Compound	Symmetry	Case	Theory	Remark	Result	expt.
AsInS2	R3m	-	PET-OMAD-S (machine-learned potential)	doubtful: it relaxed to a cell whose proportions differ from the given one's by over 8%	lowest zone-centre optic mode frequency (negative when imaginary) 47.82 cm-1	-
hexagonal Ti2Sn	P6_3/mmc, No. 194	under uniaxial strain of +1.5% in the [11-20] direction	r2SCAN+rVV10	-	calculated band gap 0.00 eV	-
MgTiBr6	R-3	-	PBEsol	-	c13 17.01 GPa; c33 58.00 GPa; c44 20.73 GPa; ν_H 0.213; longitudinal sound velocity v_l (polycrystalline) 3.366 km s⁻¹; polycrystalline transverse sound velocity 2.032 km s⁻¹	-
hexagonal CrS	P6_3/mmc, No. 194	biaxially strained by +2.4% in the (0001) plane, cell otherwise fixed	PBEsol	-	magnetic moment 0.00 Bohr magnetons per atom	-
hexagonal TiWMo2Co12	P-6m2, No. 187	-	EAM (force field)	without LO-TO splitting	highest optical phonon frequency at Γ 334 cm-1	-
orthorhombic SrCaMg2Ag4	Pmm2, No. 25	-1.2% (010) biaxial strain	r2SCAN	-	volume 24.2 Å³/atom	-
orthorhombic Cu2NiSnS4	Fmm2, No. 42	-	PBEsol	-	calculated band gap 0.00 eV	Cu2NiSnS4 (phase not stated): optical gap = 1.35 eV (direct, Cu-rich and Ni-poor film, Tauc plot)
monoclinic In3Al3Se2Te4	Cm, No. 8	-	TASK	-	calculated direct band gap 2.311 eV	-
post-perovskite Fe2O3	Cmcm	-	PBEsol	doubtful	volume 8.6 Å³/atom	Fe2O3 (R-3c): volume = 10.09 Å³/atom (diffraction)
orthorhombic K2PbI4	Imma, No. 74	-	BEEF-vdW	-	hole effective mass m_h* harmonically averaged over directions 2.160 m_e	-
tetragonal MgHgGe2P4	I-4, No. 82	-	PBEsol	-	heat of formation -0.15 eV per atom	-
rhombohedral Ag2TaNbO6	R3, No. 146	-	MACE-MPA-0 (machine-learned potential)	-	c44 29.66 GPa; ν_H 0.357; longitudinal sound velocity v_l (polycrystalline) 4.786 km s⁻¹; polycrystalline transverse sound velocity 2.259 km s⁻¹; Θ_D (elastic) 324.6 K	-
trigonal Cs2MnF6	P-3m1, No. 164	+1% (0001) biaxial strain	B1WC	-	calculated band gap 4.99 eV	-
monoclinic Ta2HgBr6	C2/m, No. 12	-	vdW-DF-cx	doubtful: it includes the strain energy of another functional's geometry	heat of formation -0.98 eV per atom	-
C10H6Te2	P-1	-3.6% biaxial strain in the (001) plane, other dimensions held	r2SCAN+D3(BJ)	-	hole effective mass m_h* harmonically averaged over directions 1.409 m_e; ΔE vs. the undeformed cell 3.471 meV per atom; half-trace of the in-plane stress tensor (compression negative) -1.411 GPa	-
trigonal ZnSnCl6	P312, No. 149	-	r2SCAN	-	volume 22.5 Å³/atom	-